DFT results

DFT-PBEsol run on AgMg₂Pt in #123 (remark: without LO-TO splitting) finished: highest Γ-point phonon frequency = 293 cm-1
PET-MAD-S 1.6 (machine-learned potential) run on BaLi₄P₂ in #141 (remark: without LO-TO splitting) finished: highest Γ-point phonon frequency = 570 cm-1
PET-OMat-S+D3(BJ) (machine-learned potential) run on In2SeS in P-3m1 (remark: without LO-TO splitting) finished: highest Γ-point phonon frequency = 276 cm-1
MEAM (force field) run on Fe₂MnNi₉ in #164 (remark: without LO-TO splitting) finished: highest Γ-point phonon frequency = 309 cm-1
DFT-PBEsol run on NbP₂Ta in #7 (remark: without LO-TO splitting) finished: highest Γ-point phonon frequency = 416 cm-1
PET-MAD-S 1.6+D3(BJ) (machine-learned potential) run on BiI₆Sb in #149 (remark: without LO-TO splitting) finished: highest Γ-point phonon frequency = 154 cm-1
SevenNet-l3i5 (machine-learned potential) run on O₄SiTi in #65 (remark: without LO-TO splitting) finished: highest Γ-point phonon frequency = 794 cm-1
MACE-MPA-0 (machine-learned potential) run on MgSiO3 in C2/m (remark: without LO-TO splitting) finished: highest Γ-point phonon frequency = 951 cm-1; vs experimental value: MgSiO3 (R-3): highest zone-centre phonon = 802 cm⁻¹ (powder, 293 K, Raman spectroscopy)
DFT-PBEsol run on Y2PtPdBi2 in R3m (remark: without LO-TO splitting) finished: highest Γ-point phonon frequency = 180 cm-1
DFT-PBEsol run on In2Al3As4Sb in R3m (remark: without LO-TO splitting) finished: highest Γ-point phonon frequency = 365 cm-1
PBE+D3(BJ) run on HfSe₆SnZr in #149 (remark: without LO-TO splitting) finished: highest Γ-point phonon frequency = 237 cm-1
EAM (force field) run on Pt3Au2Cu in C2/m (remark: without LO-TO splitting) finished: highest Γ-point phonon frequency = 194 cm-1
PET-MAD-S 1.6 (machine-learned potential) run on Al₄CuRh in #97 (remark: without LO-TO splitting) finished: highest Γ-point phonon frequency = 355 cm-1
PET-OMAD-S (machine-learned potential) run on HfN₂Zr in #123 (remark: without LO-TO splitting) finished: highest Γ-point phonon frequency = 524 cm-1
PBE+D3(BJ) run on Ni₂SeTe in #99 (remark: without LO-TO splitting) finished: highest Γ-point phonon frequency = 257 cm-1
SevenNet-0 (machine-learned potential) run on AsGa₅Sb₄ in #44 (remark: without LO-TO splitting) finished: highest Γ-point phonon frequency = 192 cm-1
PET-OMat-S (machine-learned potential) run on BGaP₂ in #156 (remark: without LO-TO splitting) finished: highest Γ-point phonon frequency = 684 cm-1
PET-MAD-S 1.6 (machine-learned potential) run on GePt₂Si in #26 (remark: without LO-TO splitting) finished: highest Γ-point phonon frequency = 360 cm-1
SevenNet-l3i5 (machine-learned potential) run on Fe2CoNi in I4/mmm (remark: without LO-TO splitting) finished: highest Γ-point phonon frequency = 270 cm-1
MACE-MPA-0+D3(BJ) (machine-learned potential) run on GaIn₃Se₄ in #6 (remark: without LO-TO splitting) finished: highest Γ-point phonon frequency = 252 cm-1
DFT-PBEsol run on AuCu₂Sn₃ in #12 (remark: without LO-TO splitting) finished: highest Γ-point phonon frequency = 229 cm-1
PET-MAD-S 1.6 (machine-learned potential) run on TiVGe2 in Imm2 (remark: doubtful: it relaxed to a cell whose proportions differ from the given one's by over 8%; without LO-TO splitting) finished: highest Γ-point phonon frequency = 329 cm-1
PET-OMat-S (machine-learned potential) run on Cr₇W₆ in #166 (remark: without LO-TO splitting) finished: highest Γ-point phonon frequency = 358 cm-1
DFT-PBE run on C₂SiTa in #186 (remark: without LO-TO splitting) finished: highest Γ-point phonon frequency = 696 cm-1
DFT-PBE run on In2Al3AsSb4 in R3m (remark: without LO-TO splitting) finished: highest Γ-point phonon frequency = 311 cm-1
DFT-PBEsol run on In₂PSb in #156 (remark: without LO-TO splitting) finished: highest Γ-point phonon frequency = 292 cm-1
PET-OMAD-S (machine-learned potential) run on AlInPSb in #156 (remark: without LO-TO splitting) finished: highest Γ-point phonon frequency = 348 cm-1
PET-OMat-S (machine-learned potential) run on TaAsP in C2/m (remark: without LO-TO splitting) finished: highest Γ-point phonon frequency = 335 cm-1
rigid-ion Morse (force field) run on GeMgO₃ in #12 (remark: without LO-TO splitting) finished: highest Γ-point phonon frequency = 886 cm-1; vs experimental value: GeMgO3 (R-3): highest zone-centre phonon = 722 cm⁻¹ (powder, Raman and infrared spectroscopy)
DFT-PBEsol run on Al₂As₅GaIn₂ in #160 (remark: without LO-TO splitting) finished: highest Γ-point phonon frequency = 365 cm-1
PET-MAD-S 1.6 (machine-learned potential) run on CsF₄H₂K in #97 (remark: without LO-TO splitting) finished: highest Γ-point phonon frequency = 1497 cm-1
PET-OMat-S (machine-learned potential) run on C₃Ge₅ in #8 (remark: without LO-TO splitting) finished: highest Γ-point phonon frequency = 923 cm-1